Computed values

[r2SCAN] TaNbAg (space group P4/nmm): phonon-limited basal-plane resistivity at 300 K = 21.06 uOhm cm, e-ph resistivity at 300 K (I ∥ c) = 21.90 uOhm cm, e-ph coupling constant = 0.452, electron mean free path (EMFP) at 300 K = 6.592 nm
[PBEsol] Co2AgSi2 (space group P4/mbm), at the lattice parameters of Co2CuSi2: phonon-limited basal-plane resistivity at 300 K = 10.61 uOhm cm, e-ph resistivity at 300 K (I ∥ c) = 10.61 uOhm cm, e-ph coupling constant = 0.108, electron mean free path (EMFP) at 300 K = 20.55 nm
[r2SCAN] LaNi2P2 (space group I4/mmm), (001) biaxial strain, ε = +2%: phonon-limited basal-plane resistivity at 300 K = 50.51 uOhm cm, e-ph resistivity at 300 K (I ∥ c) = 29.63 uOhm cm, e-ph coupling constant = 0.689, electron mean free path (EMFP) at 300 K = 5.185 nm [measured: unstrained LaNi2P2 (I4/mmm): resistivity 152 μΩ cm (polycrystal, 300 K, four-probe ac)]
[r2SCAN] NbTa4 (space group I4/mmm): phonon-limited basal-plane resistivity at 300 K = 16.55 uOhm cm, e-ph resistivity at 300 K (I ∥ c) = 19.88 uOhm cm, e-ph coupling constant = 1.097, electron mean free path (EMFP) at 300 K = 2.856 nm
[PBEsol] NiCu (space group I41/amd): phonon-limited basal-plane resistivity at 300 K = 4.973 uOhm cm, e-ph resistivity at 300 K (I ∥ c) = 7.246 uOhm cm, e-ph coupling constant = 0.077, electron mean free path (EMFP) at 300 K = 24.42 nm
[r2SCAN] BaSrPt2Ga2 (space group P-3m1): phonon-limited basal-plane resistivity at 300 K = 24.69 uOhm cm, e-ph resistivity at 300 K (I ∥ c) = 96.57 uOhm cm, e-ph coupling constant = 0.566, electron mean free path (EMFP) at 300 K = 4.987 nm
[PBEsol] TaRhP (space group P-62m) (remark: doubtful): phonon-limited basal-plane resistivity at 300 K = 98.59 uOhm cm, e-ph resistivity at 300 K (I ∥ c) = 64.35 uOhm cm, e-ph coupling constant = 0.383, electron mean free path (EMFP) at 300 K = 5.090 nm
[r2SCAN] CaCu2P2 (space group P-3m1): phonon-limited basal-plane resistivity at 300 K = 19.16 uOhm cm, e-ph resistivity at 300 K (I ∥ c) = 52.08 uOhm cm, e-ph coupling constant = 0.465, electron mean free path (EMFP) at 300 K = 5.660 nm